DFT results

InGaAsSb [R3m], +1.5% biaxial strain in the (0001) plane by PET-OMat-S (machine-learned potential) => atomic volume 31 Å³ per atom
Ge2SSe3 [C2, No. 5], -0.8% uniaxial strain along [001] by GGA-PBE => atomic volume 28 Å³ per atom
Hf2NS [P4/mmm, No. 123] by MS2 => atomic volume 14 Å³ per atom
ZnBC [P-6m2, No. 187] by r²SCAN => atomic volume 11 Å³ per atom
bct tin [I4/mmm, No. 139], -3.6% uniaxial strain along [100] by GGA-PBEsol => atomic volume 26 Å³ per atom; vs experiment: unstrained Sn (I4/mmm): volume = 29.51 Å³/atom (diffraction)
CuRu [P4/mmm, No. 123] by r²SCAN => atomic volume 13 Å³ per atom
beta′-molybdic oxide [P2_1/c, No. 14], +0.5% biaxial strain in the (001) plane by MACE-MPA-0 (machine-learned potential) => atomic volume 15 Å³ per atom; vs experiment: unstrained MoO3 (P21/c): volume = 13.18 Å³/atom (diffraction)
Li2TaNbO6 [R3], -0.5% biaxial strain in the (0001) plane by GGA-PBEsol => atomic volume 11 Å³ per atom
Cr3Na3GeO8 [P2/m, No. 10], +1% uniaxial strain along [010] by GGA-PBEsol => atomic volume 11 Å³ per atom
PtSn3S8 [R-3m, No. 166], +0.8% biaxial strain in the (0001) plane by GGA-PBEsol => atomic volume 23 Å³ per atom
Li4MoCrO8 [Amm2], -1.6% uniaxial strain along [010] by MACE-MPA-0 (machine-learned potential) => atomic volume 12 Å³ per atom
SnGe3Se4 [C2/m, No. 12] by WC => atomic volume 23 Å³ per atom